First-principles data

GGA-PBEsol predicts that Ti3PtSi4 (space group Pm) (-1.6% biaxial strain in the (001) plane) has a volume of 14.4 Å3/atom. GGA-PBE gives rhombohedral Cs4PbCl6 (space group No. 167) a volume of 40.0 Å3/atom. When ZrH2 (I4/mmm) is measured, the volume is 9.09 Å³/atom (diffraction). r²SCAN gives δ-ZrH2 (space group Fm-3m) a volume of 9.2 Å3/atom. In the lab, Sc2O3 (Ia-3) shows a volume of 11.96 Å³/atom (diffraction). GGA-PBE gives Sc2O3 (space group R-3c) a volume of 11.9 Å3/atom. As measured, AgGaTe2 (I-42d) has a volume of 29.51 Å³/atom (diffraction). DFT-LDA predicts that chalcopyrite AgGaTe2 has a volume of 29.5 Å3/atom. DFT-LDA gives monoclinic ordered In0.5Al0.5N (space group No. 8) (-3% uniaxial strain along [100]) a volume of 12.3 Å3/atom. MACE-MPA-0 (machine-learned potential) predicts that trigonal Ru6Rh7Co (space group No. 156) (+1% biaxial strain in the (0001) plane) has a volume of 14.0 Å3/atom. Measurements on unstrained NiSi (Pnma) find a volume of 12.09 Å³/atom (diffraction). AM05 predicts that MnP-type NiSi (+1% uniaxial strain along [010]) has a volume of 11.7 Å3/atom. MACE-MPA-0 (machine-learned potential) gives orthorhombic Ta3CN2 (space group No. 38) (-0.5% biaxial strain in the (001) plane) a volume of 11.5 Å3/atom. SCAN gives PbAl2HfO6 (space group P4/mmm) a volume of 10.0 Å3/atom. As measured, unstrained BAs (F-43m) has a volume of 13.63 Å³/atom (diffraction). WC gives w-BAs (-2% biaxial strain in the (0001) plane) a volume of 13.1 Å3/atom. GGA-PBE gives orthorhombic RhCu (space group No. 65) a volume of 13.4 Å3/atom.